Simulation summary

We ran LDA on γ′-Fe4C (space group Pm-3m) (+3% biaxial strain in the (001) plane) and found that its calculated bandgap is 0.00 eV. When BiSbNb2Cl16 (space group C2) (+3% uniaxial strain along [010], other dimensions held) is calculated with PBE+D3(BJ), the calculated bandgap is 1.61 eV. When SnGeO2 (space group P4/nmm) (+0.75% biaxial strain in the (001) plane) is calculated with HSE06@PBE, the calculated bandgap is 1.64 eV. When TiO2 (space group Pnma) (-4.5% biaxial strain in the (001) plane) is calculated with HSEsol, the calculated bandgap is 4.57 eV. In experiments on unstrained TiO2 (phase not stated), the band gap is 3.05 eV (above 800 K). We ran PBE0 on HgNa4As2 (space group R-3m) (on the lattice of Na4HgP2) and found that its calculated bandgap is 2.05 eV. When WTaSi2C4 (space group P3m1) (-2.4% biaxial strain in the (0001) plane) is calculated with r2SCAN, the calculated bandgap is 0.00 eV. We ran mBJ on GaInO3 II (+2% biaxial strain in the (0001) plane) and found that its calculated bandgap is 3.56 eV. Experimentally, unstrained GaInO3 (β-Ga2O3 type, C2/m) has a band gap of 3.3 eV (approximate). When Al2Zr2O7 (space group C2/m) (at 4 GPa) is calculated with r2SCAN, the calculated bandgap is 3.99 eV. When AlAg (space group P3m1) is calculated with PBE, the calculated bandgap is 0.00 eV. We ran r2SCAN on KI (space group Fm-3m) and found that its calculated bandgap is 4.58 eV. As measured, it has a band gap of 6.1 eV. We ran HSE06 on NbPO5 (space group P4/nmm) (started as P4/nmm) and found that its calculated bandgap is 4.89 eV. We ran GW (G0W0 from PBE) on Ruddlesden-Popper SnSr2O4 (space group I4/mmm) and found that its calculated bandgap is 4.59 eV. Measurements on SnSr2O4 (Cmce) find an optical gap of 4.6 eV (roughly, at an unstated temperature, by optical absorption). When ScLiS2 (space group R-3m) (-2% biaxial strain in the (0001) plane) is calculated with HSE06, the calculated bandgap is 2.19 eV. We ran GW (G0W0 from PBE) on marcasite-type RuP2 (space group Pnnm) (+3% uniaxial strain along [100]) and found that its calculated bandgap is 0.76 eV. When unstrained RuP2 (Pnnm) is measured, the optical gap is 0.8 eV (298 K). We ran PBEsol on MnS (space group R-3m) (-1.5% biaxial strain in the (10-10) plane) and found that its calculated bandgap is 0.24 eV. We ran r2SCAN on B1 NaF (+2% biaxial strain in the (111) plane) and found that its calculated bandgap is 6.77 eV. In experiments on unstrained NaF (NaCl structure, Fm-3m), the band gap is 11.6 eV.